According to r²SCAN, SnAuTi$_{4}$C$_{2}$ (P-6m2) (on the lattice of V4AuSnC2) has a phonon-limited basal-plane resistivity at room temperature of 33.67 μΩ cm, a phonon-limited resistivity along the c axis at room temperature of 59.05 μΩ cm and a mean free path l$_{e}$ of conduction electrons at room temperature of 4.901 nm.
According to HSE06, CuBi2F8 (C2/m) has an atomic volume of 14 Å³ per atom.
At the BEEF-vdW level, In$_2$AlGaS$_4$ (P1) shows an orientationally averaged effective hole mass (harmonic average) of 0.508 m_e.
At the HSE06 level, Ru$_{2}$LaSiAs (I4mm) (+1% biaxial strain in the (001) plane) shows an atomic volume of 18 Å³ per atom.
According to SG4, InKH$_{2}$ (Cmcm) has an atomic volume of 21 Å³ per atom.
According to Stillinger-Weber (force field), Hg$_{3}$SSe$_{2}$ (I-4m2) (on the lattice of Cd3SSe2) (remark: without LO-TO splitting) has a top zone-centre optical mode of 341 cm-1.
According to LDA, Ta$_{2}$WS$_{2}$Se$_{4}$ (Cm) (remark: doubtful: it includes the strain energy of another functional's geometry) has a formation energy of -0.9 eV/atom.
At the r²SCAN+SOC level, Ru$_{2}$BaGeAs (I4mm) shows a formation energy of -0.7 eV/atom.
According to rVV10, VNb$_{3}$S$_{10}$ (Pm) (remark: without LO-TO splitting) has a top zone-centre optical mode of 510 cm-1.
At the MACE-MPA-0 (machine-learned potential) level, AgNiY$_{2}$ (Amm2) (+4.5% shear strain between [001] and [100]) shows a strain energy of 4.683 meV per atom and a stress in shear of 1.473 GPa.
At the PBEsol level, KFrI$_{2}$ (R-3m) (-3% biaxial strain in the (0001) plane) shows an atomic volume of 49 Å³ per atom.
At the HSE06 level, PtCo$_{3}$Sc$_{2}$ (R-3m) shows a calculated band gap of 0.0 eV.
According to r²SCAN, strontium indate (Pnma) has a calculated band gap of 2.6 eV. Measurements on SrIn2O4 (Pnma) find a band gap of 3.67 eV (orthorhombic, powder, diffuse reflectance).
At the HSE06+BSE level, Al$_{2}$InN$_{3}$ (P-3m1) (+1.6% uniaxial strain along [11-20], other dimensions held) shows a refractive index n at 589 nm with electron-hole interaction of 2.530.
At the HSE06 level, K2Li2SnTe4 (Fmm2) (+3.6% biaxial strain in the (001) plane) shows a calculated band gap of 1.9 eV.
According to WC, CuSc$_{2}$La (P4mm) has a DOS within ~0.2 eV of E$_{F}$ of 1.659 states/eV per atom and an avg. Fermi velocity v$_{F}$ of 2.050 10⁵ m/s.